Computed values

HSE06 predicts that Mg3CuO4 (space group Pm-3m) (on the lattice of Mg3CdO4) has a calculated band-gap energy of 0.00 eV.

HSE03 predicts that Zn₂SSe (space group P3m1, trigonal) has a calculated band-gap energy of 2.53 eV.

PBEsol gives YScO₃ (space group R-3c, rhombohedral) (under 6 GPa) an average volume per atom of 11.8 A^3/atom.

SevenNet-0 (machine-learned potential) predicts that MgFe2O4 (space group I41/amd) (+2.4% biaxial strain in the (100) plane) (remark: doubtful) has an elastic strain energy of 10.30 meV/atom and an average in-plane stress (σ_xx + σ_yy)/2 (tensile > 0) of 6.237 GPa.

PET-OMAD-S+D3(BJ) (machine-learned potential) gives AgAlSSe (space group R3m, rhombohedral) (+3% (0001) biaxial strain) an average volume per atom of 22.8 A^3/atom.

PBEsol predicts that BC8 Sn (-1% strain applied along the [001] axis) has a D(E) averaged from about 0.2 eV below to about 0.2 eV above E_F of 0.299 states/eV per atom, an elastic strain energy of 0.510 meV/atom and an axial stress under uniaxial loading (tensile positive) of -0.483 GPa.

PBEsol gives ScTaO4 (space group Cmc21) (at 6 GPa) an a-axis length of 3.708 Å, a b of 15.12 Å, a lattice parameter c of 5.112 Å, a crystal density of 6.719 g/cc, an average nearest-neighbor distance ⟨d_NN⟩ of 1.937 Å and a min. O–1NN distance of 1.840 Å.

PBE predicts that 2H-AuAlO₂ (space group P6₃/mmc, hexagonal) has an average volume per atom of 11.5 A^3/atom.

PBEsol predicts that B2 ErZn (remark: without LO-TO splitting) has a maximum zone-center phonon frequency (no LO-TO splitting) of 142 1/cm.

PBE gives Ta2Se8I (space group I422) an average volume per atom of 28.3 A^3/atom.

PBE gives AlTaO4 (space group Pbcn) (-3% biaxial strain in the (100) plane, other dimensions held) an electron effective mass of 0.88 m0.

LDA predicts that ScGaN2 (space group R-3m) has a low-frequency dielectric constant of 43.4.

PBE predicts that α-PbO2-type TiO₂ has a calculated minimum direct energy gap of 2.598 eV. In experiments on TiO2 (anatase, I41/amd), the smallest direct gap is 3.5 eV.

PBE predicts that Al₄P₂AsSb (space group Pmm2, orthorhombic) has a first-shell Al bond distance (max.) of 2.639 Å.

PBEsol gives double perovskite Ba₂ScNbO₆ (+1.6% (001) biaxial strain) an average volume per atom of 14.1 A^3/atom.

PET-OMat-S (machine-learned potential) predicts that HfSnC₂ (space group P3m1, trigonal) has a Hill shear modulus of 57.60 GPa, an isotropic Young's modulus in the Voigt–Reuss–Hill (VRH) scheme of 151.5 GPa, a C11 of 223.3 GPa, a C12 of 99.66 GPa, a C13 of 92.16 GPa and a C33 of 216.6 GPa.

PBEsol gives Cd₂Sn₂S₃Se (space group Cm, monoclinic) (under 4 GPa) an a-axis length of 12.75 Å, a b of 3.955 Å, a lattice parameter c of 6.839 Å, a crystal density of 6.242 g/cc, an average nearest-neighbor distance ⟨d_NN⟩ of 2.706 Å and a min. Cd–1NN distance of 2.628 Å.

PBEsol predicts that TiSi6C7 (space group R3m) (+1.5% biaxial strain in the (0001) plane) has an electron effective mass of 1.00 m0.

LDA predicts that LaBiAl₂O₆ (space group P-3m1, trigonal) has a calculated band-gap energy of 2.12 eV.

PET-MAD-S 1.6 (machine-learned potential) gives Ru₂PS₂Br (space group P2₁, monoclinic) (+0.75% (001) biaxial strain) an average volume per atom of 16.6 A^3/atom.

PBE predicts that Ba₄Hf₂ZrTiO₁₂ (space group I4mm, tetragonal) (-1.5% strain applied along the [100] axis) (remark: doubtful) has a hole conductivity effective mass (directional harmonic mean) of 1.256 m0.

GLLB-SC predicts that W₂Mo₂Se₃Te₅ (space group P3m1, trigonal) (+2% uniaxial deformation along [0001], cell otherwise fixed) has a hole conductivity effective mass (directional harmonic mean) of 0.717 m0.

r²SCAN gives BaNi2As2 (space group C2/m) (-1.6% biaxial strain in the (001) plane) a D(E) averaged from about 0.2 eV below to about 0.2 eV above E_F of 0.649 states/eV per atom.

PBE predicts that ScAlO₃ (space group C2/m, monoclinic) (-1.5% (001) biaxial strain) has a calculated band-gap energy of 4.03 eV.

PBE0 gives SiGe₇ (space group Pmm2, orthorhombic) (-1% (100) biaxial strain) a calculated minimum direct energy gap of 1.529 eV.

PBE gives Li3AsO4 (space group Pmn21) a hole conductivity effective mass (directional harmonic mean) of 2.977 m0.

LDA gives TaReS2Te2 (space group P3m1) (+1.5% biaxial strain in the (0001) plane) a D(E) averaged from about 0.2 eV below to about 0.2 eV above E_F of 0.834 states/eV per atom.

PBE predicts that NiAs-type RhBi (space group P6₃/mmc, hexagonal) has an average volume per atom of 21.6 A^3/atom. When it is measured, the volume is 20.55 Å³/atom (diffraction).

PBEsol gives HfTi₃O₈ (space group Cm, monoclinic) (+2% (100) biaxial strain) an a-axis length of 12.46 Å, a b of 3.909 Å, a lattice parameter c of 8.897 Å, a crystal density of 4.925 g/cc, an average nearest-neighbor distance ⟨d_NN⟩ of 1.869 Å and a min. Ti–1NN distance of 1.742 Å.

SevenNet-l3i5 (machine-learned potential) gives SnFCl (space group P4/nmm, tetragonal) a min. optical phonon freq. at Γ (imag. as negative) of -104.0 1/cm.

LDA gives BaP₂ (space group P6/mmm, hexagonal) (remark: doubtful) an average Fermi velocity of 5.015 10⁵ m/s.

GFN1-xTB (tight binding) predicts that In5NP2As2 (space group R3m) has an average volume per atom of 25.0 A^3/atom.